| formula | symmetry | case | experiment | method | remark | result |
|---|---|---|---|---|---|---|
| Hf5Al2N3 | R-3m | Ga substituting for Al, 1 in 8 | - | rev-vdW-DF2 | - | density of states within about 0.4 eV of the Fermi level 0.320 states/eV per atom |
| BaPdAgZn | R3m | - | - | MGGAC | - | density of states within about 0.4 eV of the Fermi level 0.408 states/eV per atom |
| Hf2Ti2Al3 | Cmmm | neutral aluminum vacancy, periodic cell with 28 atoms | - | PBEsol | - | density of states within about 0.4 eV of the Fermi level 0.682 states/eV per atom |
| Zr10CrSb4As | C2 | neutral antimony interstitial, periodic cell with 32 atoms | - | MGGAC | - | density of states within about 0.4 eV of the Fermi level 0.687 states/eV per atom |
| Ti2W2AlC3 | P-6m2 | nitrogen substituting for carbon (next to 6 Ti), N doping level: 16.7% | - | r2SCAN+SOC | - | density of states within about 0.4 eV of the Fermi level 0.501 states/eV per atom |
| VMo3Ga2C2 | P3m1 | - | - | LDA | - | density of states within about 0.4 eV of the Fermi level 0.617 states/eV per atom |
| Ti3Nb13 | Amm2 | scandium substituting for titanium (next to 12 Nb and 2 Ti), substituted fraction x = 1/6 | - | r2SCAN | - | density of states within about 0.4 eV of the Fermi level 1.400 states/eV per atom |
| Hf2Nb2Ti3C7 | R-3m | boron substituting for carbon (next to 3 Hf and 3 Nb), B doping level: 4.76% | - | WC | - | density of states within about 0.4 eV of the Fermi level 0.230 states/eV per atom |
| In3GaBi4 | P-43m | - | - | r2SCAN+SOC | - | density of states within about 0.4 eV of the Fermi level 0.387 states/eV per atom |
| Pd7Ag6 | R-3m | neutral silver vacancy (8-fold site), periodic cell with 52 atoms | - | r2SCAN+SOC | - | density of states within about 0.4 eV of the Fermi level 0.578 states/eV per atom |
| Cu3AsSe4 | P-43m | phosphorus substituting for selenium, substituted fraction x = 1/16 | - | r2SCAN+D3(BJ)-ATM | - | density of states within about 0.4 eV of the Fermi level 0.449 states/eV per atom |
| cubic spinel CuRh2O4 | - | - | CuRh2O4 (I41/amd): ordered moment 0.56 μB (for Cu, reduced by quantum fluctuations, at 4 K, by neutron diffraction, on a powder) | HSE06 | - | density of states within about 0.4 eV of the Fermi level 0.037 states/eV per atom; spin polarisation near the Fermi level -46.30 %; largest spin moment on one atom 0.741 μB |
| V2W3CN4 | P3m1 | neutral carbon vacancy, periodic cell with 40 atoms | - | HSE06 | doubtful: the average over energy may be far from the value at the Fermi level itself, and can even change the other way | density of states within about 0.4 eV of the Fermi level 0.364 states/eV per atom |
| Pt6PdNi8 | C2/m | - | - | PBEsol | - | density of states within about 0.4 eV of the Fermi level 1.472 states/eV per atom; spin polarisation near the Fermi level -41.71 %; largest spin moment on one atom 0.735 μB |
| 2H-TaSe2 | P63/mmc | antimony substituting for selenium, Sb doping level: 25% | - | rVV10 | - | density of states within about 0.4 eV of the Fermi level 0.632 states/eV per atom |
| Au2ZnGa2 | P63/mmc | cadmium substituting for gold, substituted fraction x = 1/12 | - | HSE06 | - | density of states within about 0.4 eV of the Fermi level 0.307 states/eV per atom |
| SrNi2Si | Pmmn | neutral silicon on the nickel site, periodic cell with 32 atoms | - | LDA | - | density of states within about 0.4 eV of the Fermi level 0.510 states/eV per atom |
| Ti2NiZn5 | I4/mmm | neutral nickel on the titanium site, periodic cell with 32 atoms | - | r2SCAN | - | density of states within about 0.4 eV of the Fermi level 0.478 states/eV per atom; spin polarisation near the Fermi level 0.40 % |
| Au5AgSb | P4/mmm | - | - | HISS | - | density of states within about 0.4 eV of the Fermi level 0.292 states/eV per atom |
| TiTaNbCo9 | Amm2 | neutral cobalt vacancy (next to 8 Co, 2 Nb and 2 Ti), periodic cell with 24 atoms | - | r2SCAN | - | density of states within about 0.4 eV of the Fermi level 0.681 states/eV per atom; spin polarisation near the Fermi level -76.91 %; net spin moment of the cell 11.74 μB; largest spin moment on one atom 1.382 μB |
| LaPtAlSi2 | I4mm | - | - | r2SCAN-L | - | density of states within about 0.4 eV of the Fermi level 0.336 states/eV per atom |
| Ge2Si5C5Sn2 | R3m | aluminum substituting for germanium (site 2 of 2), substituted fraction x = 1/6 | - | optPBE-vdW | - | density of states within about 0.4 eV of the Fermi level 0.146 states/eV per atom |
| Sc2V2GeSi | P4mm | - | - | HSE06 | - | density of states within about 0.4 eV of the Fermi level 0.436 states/eV per atom; spin polarisation near the Fermi level 31.65 %; largest spin moment on one atom 0.249 μB |
| V4Cr3Ru | Pmmm | - | - | PBEsol | - | density of states within about 0.4 eV of the Fermi level 0.674 states/eV per atom |
| CaPt2GaSi | Cmme | zinc substituting for platinum (5-fold site), substituted fraction x = 1/12 | - | r2SCAN | doubtful: the cells may differ in a second way, such as a distortion that only some of them made, so their differences needn't come from the stated change | density of states within about 0.4 eV of the Fermi level 0.398 states/eV per atom |
| Ca6YSe8 | I4/mmm | Hf substituting for Ca, 1 in 12 | - | PBEsol | - | density of states within about 0.4 eV of the Fermi level 0.006 states/eV per atom |
| CaPt4Au8 | C2/m | - | - | r2SCAN+SOC | - | density of states within about 0.4 eV of the Fermi level 0.457 states/eV per atom |
| Yb2FeS4 | I41/amd | copper substituting for iron, substituted fraction x = 1/4 | - | r2SCAN | 4f moments left out | density of states within about 0.4 eV of the Fermi level 0.238 states/eV per atom; spin polarisation near the Fermi level -77.36 %; net spin moment of the cell 13 μB; largest spin moment on one atom 3.508 μB |
| Hf2CoAl3 | P63/mmc | neutral boron interstitial, periodic cell with 36 atoms | - | PBEsol | - | density of states within about 0.4 eV of the Fermi level 0.802 states/eV per atom; net spin moment of the cell 0.000 μB; largest spin moment on one atom 0.000 μB |
| Sc2Co3Pt | R-3m | - | - | TASK | - | density of states within about 0.4 eV of the Fermi level 0.643 states/eV per atom; spin polarisation near the Fermi level -44.91 %; largest spin moment on one atom 1.626 μB |
| Al4Ti3C6 | R-3m | oxygen substituting for carbon (next to 3 Al and 3 Ti), O doping level: 16.7% | - | PBEsol | doubtful: the average over energy may be far from the value at the Fermi level itself, and can even change the other way | density of states within about 0.4 eV of the Fermi level 0.288 states/eV per atom |
| Pd3Cu3In2 | Pmmm | silver substituting for palladium (site 2 of 3), substituted fraction x = 1/12 | - | r2SCAN | - | density of states within about 0.4 eV of the Fermi level 0.327 states/eV per atom |